## La2CuCoO6 (R-3)
r2SCAN+U results
atomic volume: 11.7 Å³/atom

## MgCl2·H2O (Pnma)
r2SCAN+rVV10 results
atomic volume: 14.9 Å³/atom

## Hg3Se2Cl2 (I2_13)
r2SCAN+rVV10 results
atomic volume: 26.5 Å³/atom
observed: volume 26.56 Å³/atom (diffraction)

## Zn3BeTe4 (I-42m)
r2SCAN+rVV10 results
atomic volume: 26.6 Å³/atom